Computed values

crystal & symmetry & system & experiment & method & remark & result \\
\hline
monoclinic Sr$_{2}$MgN$_{2}$ & P2$_{1}$/m & - & - & r2SCAN+rVV10 & - & density 3.96 g cm⁻³; energy relative to the most stable decomposition products 41 meV per atom; cohesive energy 3.85 eV per atom \\
cubic Ba$_{3}$InN & Pm-3m & - & - & r2SCAN meta-GGA & - & formation energy -0.52 eV per atom \\
orthorhombic SrCaNi$_{2}$B$_{2}$N$_{2}$ & Pmma & metal: Cs, role: anode & - & r2SCAN+rVV10 & - & capacity for cesium uptake on discharge to 0.05 V 0 mAh/g \\
tetragonal V$_{2}$O$_{5}$ & P4$_{2}$/m & - & V2O5 (Pmmn): smallest direct gap = 2.3 eV (powder, diffuse reflectance) & HSE06 hybrid DFT & - & calculated minimum direct band gap 2.81 eV \\
NiPrSn₂ & Cmcm, orthorhombic & - & - & r2SCAN meta-GGA & 4f levels left out & calculated bandgap 0.00 eV \\
trigonal KHf$_{2}$N$_{3}$ & P-3m1 & - & - & HSE06 hybrid DFT & - & calculated minimum direct band gap 3.56 eV \\
cubic VNi$_{20}$Al$_{2}$B$_{6}$ & Fm-3m & (111) surface & - & r2SCAN meta-GGA & - & r2SCAN-calculated hydrogen adsorption energy ΔE_H -0.65 eV; OH adsorption energy (r2SCAN) -0.58 eV; r2SCAN adsorption energy of H relative to that of OH -0.07 eV \\
NbO-type MoN & - & (111) surface & - & r2SCAN meta-GGA & - & specific surface energy 2.19 J m⁻² \\